First-principles data

With MACE-MPA-0 (machine-learned potential), we obtain for monoclinic Cu$_{2}$CdSnSeTe$_{3}$ (Cm) (+1.5% [010] uniaxial strain) a volume of 29.9 Å³ per atom.
Calculations on orthorhombic CaAuCuSi$_{2}$ (F222) with mBEEF yield a volume of 17.3 Å³ per atom.
With HSE06+D3, we obtain for monoclinic TaNb$_{2}$Se$_{6}$H$_{3}$ (Cm) a volume of 16.7 Å³ per atom.
Calculations on triclinic In$_{2}$AlGaB$_{2}$N$_{6}$ (P1) (3 GPa) with MACE-MPA-0 (machine-learned potential) yield a volume of 11.1 Å³ per atom.
With N12, we obtain for tetragonal MgScGa$_{6}$ (P4/mmm) a volume of 16.8 Å³ per atom.
With PET-OMat-S (machine-learned potential), we obtain for tetragonal AgSc$_{2}$AsSe$_{2}$ (I$\bar{4}$m2) a volume of 28.3 Å³ per atom.
With PET-OMat-S (machine-learned potential), we obtain for Ga2SiS (I-42d) (+1% uniaxial strain along [100]) a volume of 22.4 Å³ per atom.
With PET-MAD-S 1.6 (machine-learned potential), we obtain for tetragonal In$_{2}$Al$_{2}$P$_{3}$As (P$\bar{4}$m2) a volume of 23.6 Å³ per atom.
With r2SCAN+rVV10+SOC, we obtain for orthorhombic In$_{3}$AlN$_{2}$P$_{2}$ (Amm2) a volume of 18.6 Å³ per atom.
With PBE0, we obtain for trigonal silver fulminate (AgNCO) (R-3) (at 12 GPa) a volume of 12.8 Å³ per atom. Experimentally, AgNCO (R-3) at ambient pressure has a volume of 16.27 Å³/atom (diffraction).
Calculations on TiNiGe (Pnma) (+1% uniaxial strain along [010]) with r2SCAN yield a volume of 13.8 Å³ per atom.
With r2SCAN, we obtain for K3Na6As2P (Immm) (-3% biaxial strain in the (010) plane) a volume of 23.2 Å³ per atom.
With LDA, we obtain for orthorhombic RuIrGe$_{2}$ (Pmc2$_{1}$) a volume of 14.4 Å³ per atom.
With r2SCAN, we obtain for orthorhombic MoRuIrSi$_{3}$ (Pmm2) a volume of 15.8 Å³ per atom.
With HISS, we obtain for orthorhombic ordered Ba$_{0.5}$Sr$_{0.5}$Zn$_{2}$ (Immm) a volume of 27.6 Å³ per atom.
With MACE-MPA-0 (machine-learned potential), we obtain for tetragonal TaIn$_{2}$ (P4/mmm) a volume of 21.5 Å³ per atom.
With r2SCAN, we obtain for rhombohedral magnesium telluride (MgTe) (R3m) ((0001) in-plane biaxial strain of -0.5%) a volume of 33.6 Å³ per atom. Measurements on unstrained MgTe (P63mc) find a volume of 32.42 Å³/atom (diffraction).
With MACE-MPA-0 (machine-learned potential), we obtain for tetragonal MgBeGe$_{2}$As$_{4}$ (I$\bar{4}$) a volume of 22.9 Å³ per atom.
With PBEsol, we obtain for BaAgGa3 (I4mm) (+2.4% biaxial strain in the (001) plane) a volume of 22.7 Å³ per atom.
With HSE06, we obtain for TaPd2 (Immm) (+2.4% biaxial strain in the (001) plane) a volume of 16.0 Å³ per atom. Experiment gives unstrained TaPd2 (Immm) a volume of 15.36 Å³/atom (diffraction).
With N12, we obtain for HgPbS2 (P-4m2) (at 1.5 GPa) a volume of 29.2 Å³ per atom.
With r2SCAN+rVV10, we obtain for trigonal ordered Zr$_{0.5}$Ti$_{0.5}$S$_{2}$ (P$\bar{3}$m1) ((0001) in-plane biaxial strain of -0.75%) a volume of 20.8 Å³ per atom.
Calculations on 2H delafossite cuprous aluminate ((11$\bar{2}$0) in-plane biaxial strain of +2%) with rigid-ion Morse (force field) yield a volume of 10.1 Å³ per atom. Experimentally, unstrained CuAlO2 (P63/mmc) has a volume of 9.99 Å³/atom (diffraction).
With r2SCAN, we obtain for rhombohedral NaAl$_{2}$BiO$_{6}$ (R3) a volume of 10.4 Å³ per atom.
With LDA, we obtain for Mg2Zn3O5 (I4/mmm) a volume of 9.3 Å³ per atom.
Calculations on orthorhombic Ti$_{2}$TaNbC$_{4}$ (Pmm2) with MACE-MPA-0 (machine-learned potential) yield a volume of 10.7 Å³ per atom.
With PBEsol, we obtain for rhombohedral ordered Rb$_{0.8}$Cs$_{0.2}$H (R$\bar{3}$m) a volume of 26.9 Å³ per atom.
With HSEsol, we obtain for rhombohedral RbRhF$_{6}$ (R$\bar{3}$m) a volume of 16.3 Å³ per atom.
Calculations on hexagonal Hf$_{5}$TiS$_{6}$ (P$\bar{6}$2m) with LDA yield a volume of 16.0 Å³ per atom.
Calculations on tetragonal GeSi$_{5}$ (I$\bar{4}$m2) (-3% [110] uniaxial strain) with Tersoff (force field) yield a volume of 20.2 Å³ per atom.
Calculations on α-copper indium diselenide with LDA yield a volume of 23.2 Å³ per atom. Experiment gives CuInSe2 (I-42d) a volume of 24.26 Å³/atom (diffraction).
Calculations on SrZnO2 (P4/mmm) with SevenNet-l3i5 (machine-learned potential) yield a volume of 14.2 Å³ per atom. Measurements on SrZnO2 (Pnma) find a volume of 13.90 Å³/atom (diffraction).